Computed values

[r²SCAN] SrNiPdSn (space group P-6m2): volume = 22.9 Å³ per atom
[HSE06] YRu (space group P6_3/mmc): volume = 22.8 Å³ per atom
[PBEsol] Co3PtAl4 (space group Pmmm): volume = 12.1 Å³ per atom
[r2SCAN+D4] Al6Se5S (space group P3m1): volume = 24.5 Å³ per atom
[PET-OMAD-S (machine-learned potential)] MoAl5 (space group P6_322): volume = 15.1 Å³ per atom [experimental value: volume 15.43 Å³/atom (diffraction)]
[r²SCAN] W2MoGe6 (space group C222): volume = 15.1 Å³ per atom
[PBEsol] Lu2Sc3GaN6 (space group Pm): volume = 11.6 Å³ per atom
[PBEsol] TiZnAl (space group P6_3/mmc), -2% strain applied along the [1-100] axis: volume = 14.9 Å³ per atom
[PET-OMat-S (machine-learned potential)] Y2Co2CIn2 (space group C2/m), 5 GPa: volume = 17.9 Å³ per atom
[HSE06] ZrV2S (space group Cmcm): volume = 14.5 Å³ per atom
[r²SCAN] Co2Ni12CuAg (space group Cmmm): volume = 11.1 Å³ per atom
[PBEsol] NaInSe2 (space group I-42d): volume = 29.9 Å³ per atom [experimental value: NaInSe2 (R-3m): volume 23.79 Å³/atom (diffraction)]
[r²SCAN] TiNi2Ga (space group P4/mmm), biaxial ε∥ = -0.8%, (001) plane: volume = 12.6 Å³ per atom [experimental value: unstrained TiNi2Ga (Fm-3m): volume 12.71 Å³/atom (diffraction)]
[MACE-MPA-0 (machine-learned potential)] CoNi2InSb (space group P-6m2), -1.5% strain applied along the [1-100] axis: volume = 15.5 Å³ per atom
[PET-OMat-S (machine-learned potential)] Mg2RuFeO6 (space group R3), R3 order with 54% unlike pairs: volume = 10.7 Å³ per atom
[PBEsol] Rb2VI5Br (space group I4mm): volume = 36.9 Å³ per atom